Simulation summary

In3Sb3SeS8 (Cm)
functional: MS2
remark: doubtful: it includes the strain energy of another functional's geometry
ΔHf: -0.40 eV atom⁻¹

MoVSTe3 (P3m1, #156), neutral vacant Mo site (Va_Mo), 24-atom cell
functional: PBE+D3(BJ)
average outward displacement of the defect's nearest neighbors: -0.095 Å
maximum host-atom displacement Δr_max: 0.107 Å

CuGaS2 (Cm), under -1% of biaxial strain in the (10-10) plane
functional: r2SCAN
DOS within ~0.4 eV of EF: 0.107 states/eV per atom

MnFe3(11-20) slab (R-3m, #166), 4.8 Å film
functional: PET-OMat-S (machine-learned potential)
E_surf: 2.63 J/m^2

chalcopyrite CdGeAs2 (I-42d)
functional: r2SCAN
unit-cell parameter a: 5.984 Å
c-axis lattice parameter: 11.30 Å
mass per unit volume: 5.494 g/cm³
mean nearest-neighbour distance: 2.498 Å
shortest interatomic contact: 2.447 Å
lab value: a = 5.94, c = 11.22 Å, density 5.6 g/cm³ (chalcopyrite, pycnometric)

SnSi9 (Cm), neutral Sn-on-Si antisite (site 9 of 9), 30-atom cell, Si-rich
functional: PBEsol
formation energy E_f: -0.25 eV

Ge5Si9 (R3m, #160), P-on-Ge substitution (P_Ge) (site 1 of 5), 1 in 15
functional: r2SCAN
remark: doubtful: it includes the strain energy of another functional's geometry
substitutional energy: 0.51 eV

rhombohedral antimony triselenide (R-3m, #166), 2D slab, 1 layer
functional: HSE06
calculated band gap Eg: 1.01 eV
lab value: bulk Sb2Se3 (Pnma): band gap 1.15 eV

delafossite CuAlO2 (R-3m), Cd substituting for Al, 1 in 7
functional: PBEsol
calculated largest eigenvalue gap in the neighborhood of the Fermi level: 1.869 eV
calculated ε(lowest unoccupied) − ε(highest occupied): 0.000 eV

GeSiO4 (P21/c)
functional: HSE06@PBE
calculated Eg (direct): 4.553 eV

Re3N (P-6m2, #187)
functional: LDA
remark: doubtful: it includes the strain energy of another functional's geometry
ΔHf: -0.24 eV atom⁻¹

ordered Ga0.5Al0.5N(100) slab (Pmn21, #31), 9.4 Å film
functional: LDA
remark: doubtful: it includes the strain energy of another functional's geometry
E_surf: 2.27 J/m^2

perovskite gadolinium scandate(100) slab, 11.5 Å film
functional: PBE
E_surf: 1.11 J/m^2

PbSb2Te4 (R-3m, #166), 2D slab, 1 layer
functional: HSE06
valence band maximum below the vacuum level: 5.41 eV

rock-salt lead(II) selenide(001) slab, 12.4 Å film
functional: r2SCAN
remark: doubtful: it includes the strain energy of another functional's geometry
E_surf: 0.20 J/m^2

Ti3Co4Al5 (Pm), Hf substituting for Ti (site 3 of 3), 1 in 6
functional: r2SCAN
DOS within ~0.4 eV of EF: 0.692 states/eV per atom

TaWGe2Si2 (Amm2, #38)
functional: MACE-MPA-0 (machine-learned potential)
lowest zone-center optical phonon frequency (negative if imaginary): 113.3 cm-1

Bi3Sb3Se5S4, 2D slab
functional: PBEsol+D3(BJ)
remark: doubtful: it includes the strain energy of another functional's geometry
ΔHf: -0.24 eV atom⁻¹

Ta2VC3(110) slab (I4/mmm, #139), 8.8 Å film
functional: PBE
DOS within ~0.2 eV of EF: 0.481 states/eV per atom

Rb4PtPdC4(11-20) slab (P-3m1, #164), 10.7 Å film
functional: PBEsol
mean nearest-neighbour distance: 2.076 Å
vertical distance between the film's topmost and bottommost nuclei: 8.139 Å
shortest interatomic contact: 1.271 Å

In5PAs4 (R3m), (11-20) surface, 8.6 Å film
functional: r2SCAN
valence band maximum below the vacuum level: 5.20 eV

BiSb3Te6 (Pm, #6)
functional: HSE06+D3(BJ)
calculated band gap Eg: 0.25 eV
lab value: BiSb3Te6 (alloy, R-3m): band gap 0.17 eV (FTIR absorption edge)

Ti2P (P-62m, #189), neutral antisite Ti on the P sublattice (Ti_P) (site 1 of 2), 27-atom cell, P-rich
functional: PET-MAD-S 1.6 (machine-learned potential)
formation energy E_f: 6.36 eV

VSnSe4 (P2/m, #10)
functional: PBE+D3(BJ)
mean atomic volume: 22.4 Å³ per atom